Relaxed structures from a DFT study of B on Ti's site in BaTiO3 (R3m)

They can include metastable forms and reference structures, such as a clean host or a free molecule. Learned potentials proposed many of the starting structures, and made any amorphous part.

A periodic cell (BBa12O36Ti11, charge +1), relaxed in r2SCAN with forces of up to 0.13 eV/Å left:
60
Lattice="-5.6797 6.5584 -4.6628 2.8399 8.198 4.6628 5.6797 6.5584 -4.6628" pbc="T T T"
Ba 0.012 9.837 -6.96
O -0.081 14.539 -6.981
O -2.793 9.902 -6.941
O 2.836 9.927 -6.949
O 1.47 17.156 -6.902
O 1.067 12.355 -6.785
B -0.161 13.051 -6.528
Ti 2.753 8.151 -5.706
O -0.5 12.911 -5.035
O 2.808 6.625 -4.661
Ba 0.01 6.486 -4.58
O -2.815 6.615 -4.567
O 4.289 9.033 -4.591
O -1.333 9.143 -4.558
O 1.413 9.096 -4.586
Ba -2.848 11.444 -4.619
Ba 2.775 11.507 -4.649
Ba 0.05 16.272 -4.618
O 2.941 16.495 -4.622
O 1.425 18.837 -4.641
O -4.283 9.022 -4.55
O 4.341 13.93 -4.53
O 1.654 14.109 -4.414
Ti 5.669 9.655 -3.503
Ti 2.958 14.635 -3.39
Ti -0.047 9.607 -3.277
O 4.307 5.813 -2.496
Ba 2.832 8.125 -2.271
O -1.348 10.699 -2.314
O 1.427 10.693 -2.315
Ba 5.695 13.028 -2.258
O -2.808 13.144 -2.336
Ba 0.044 13.128 -2.331
O 1.39 5.736 -2.221
O -1.428 5.75 -2.211
Ba -2.94 8.069 -2.198
O -0.02 8.167 -2.232
O 4.262 10.611 -2.246
O 2.918 13.114 -2.208
O -1.329 15.61 -2.243
O 4.335 15.666 -2.224
O 1.461 15.633 -2.15
Ti 2.909 11.341 -1.169
Ti -0.016 6.367 -1.083
Ti -2.85 11.347 -1.129
Ti 0.044 16.278 -1.139
Ba -2.809 14.689 -0.069
O 4.238 7.424 0.001
O 2.861 9.838 0.018
O -0.01 4.882 0.081
O 1.438 7.374 0.091
Ba 0.015 9.807 0.082
O -1.361 12.349 0.052
O 1.411 12.309 0.08
O 4.306 12.281 0.085
Ti 0.051 12.978 1.119
Ti 5.736 12.988 1.189
Ti 2.696 8.124 1.257
O 1.463 9.012 2.367
Ba 2.869 11.423 2.365

A periodic cell (BBa12O36Ti11, charge +1), relaxed in r2SCAN with forces of up to 0.27 eV/Å left:
60
Lattice="-5.6797 6.5584 -4.6628 2.8399 8.198 4.6628 5.6797 6.5584 -4.6628" pbc="T T T"
Ba 0.021 13.117 -9.088
O 2.79 9.816 -6.916
Ba 0.01 10.01 -6.874
O 1.326 12.529 -6.79
O 0.131 14.642 -6.837
B 0.802 13.638 -6.102
Ti -2.731 8.233 -5.83
Ti 2.863 8.31 -5.718
O 1.251 13.932 -4.821
O -1.442 8.954 -4.654
Ba -2.749 11.511 -4.673
Ba 2.81 11.541 -4.687
O -2.83 6.468 -4.592
Ba 0.025 6.562 -4.636
O -4.265 9.025 -4.577
O 1.417 8.987 -4.605
O 4.215 8.953 -4.63
O 4.164 13.95 -4.602
Ba 0.09 16.45 -4.645
O 2.833 16.407 -4.606
O -0.044 11.322 -4.422
Ti 5.837 9.91 -3.485
Ti 2.954 14.851 -3.48
Ti 0.107 9.883 -3.416
O 4.041 5.642 -2.371
Ba 2.884 8.134 -2.385
Ba -2.649 8.268 -2.374
Ba 0.046 13.121 -2.366
Ba 0.04 3.293 -2.261
O -1.475 5.672 -2.317
O 1.335 5.691 -2.275
O 4.233 10.626 -2.286
O 7.085 10.648 -2.322
O -2.804 13.059 -2.298
O 2.805 13.087 -2.326
Ba 5.682 13.097 -2.289
O 1.361 15.533 -2.309
O 4.18 15.56 -2.333
O -0.045 17.932 -2.284
O 0.02 8.119 -2.239
O 1.439 10.585 -2.224
O -1.421 10.653 -2.184
O -1.515 15.508 -2.125
Ti 2.945 11.563 -1.298
Ti 0.118 6.573 -1.138
Ti -2.723 11.459 -1.036
O 3.819 8.2 -0.01
O 4.145 12.197 -0.008
O 7.078 12.299 0.016
O 5.605 14.705 0.004
O -0.039 4.841 0.068
O 1.307 7.267 0.088
O 2.994 9.46 0.061
Ba 0.059 9.802 0.057
O 1.397 12.211 0.059
O -1.468 12.287 0.073
Ti 0.165 13.127 1.131
Ti 5.729 13.144 1.143
Ti 2.777 8.178 1.609
O 1.344 9.02 2.415

A periodic cell (BBa12O36Ti11, charge +1), relaxed in r2SCAN with forces of up to 0.21 eV/Å left:
60
Lattice="-5.6797 6.5584 -4.6628 2.8399 8.198 4.6628 5.6797 6.5584 -4.6628" pbc="T T T"
O 0.028 14.706 -7.029
O 1.413 17.177 -6.985
O -2.828 9.765 -6.943
O 2.809 9.854 -6.896
Ba 0.035 9.996 -6.874
O 1.287 12.66 -6.687
B 0.373 13.586 -6.308
Ti -2.713 8.241 -5.826
Ti 2.892 8.332 -5.677
O 0.08 13.696 -4.894
Ba -2.672 11.514 -4.651
O -1.357 13.977 -4.693
O -2.867 6.488 -4.583
Ba -5.628 6.567 -4.632
Ba 0.054 6.565 -4.601
O -1.445 8.904 -4.642
O 1.485 8.943 -4.563
O -4.255 9.039 -4.63
O 4.26 9.016 -4.635
Ba 2.831 11.519 -4.631
O 4.151 13.941 -4.558
O 2.767 16.297 -4.581
O 1.401 18.827 -4.639
O 0.013 11.199 -4.454
Ti 2.956 4.976 -3.516
Ti 5.854 9.919 -3.531
Ti 0.114 9.861 -3.349
Ti 3.048 14.899 -3.334
O 4.154 5.686 -2.405
Ba 0.065 3.32 -2.288
O -1.471 5.705 -2.288
O 1.383 5.725 -2.258
Ba -2.697 8.249 -2.333
Ba 2.93 8.185 -2.273
O 4.249 10.666 -2.274
O -2.811 13.055 -2.253
Ba 0.008 13.093 -2.273
O 2.785 13.105 -2.314
Ba 5.75 13.122 -2.3
O -1.434 15.527 -2.3
O 1.403 15.513 -2.309
O 4.293 15.608 -2.266
O 0.014 8.105 -2.208
O -1.412 10.624 -2.181
O 1.438 10.595 -2.221
Ti 2.977 11.505 -1.198
Ti 0.156 6.573 -1.13
Ti -2.746 11.54 -1.108
O 1.459 7.33 0.044
Ba 5.702 9.901 0.036
O 4.2 12.272 -0.008
O 5.686 14.727 0.009
O 0.005 4.899 0.068
O 2.845 9.808 0.092
Ba 0.05 9.857 0.069
O -1.473 12.271 0.104
O 1.393 12.302 0.074
Ti 0.182 13.133 1.139
Ti 2.836 8.358 1.304
O 1.466 9.011 2.376
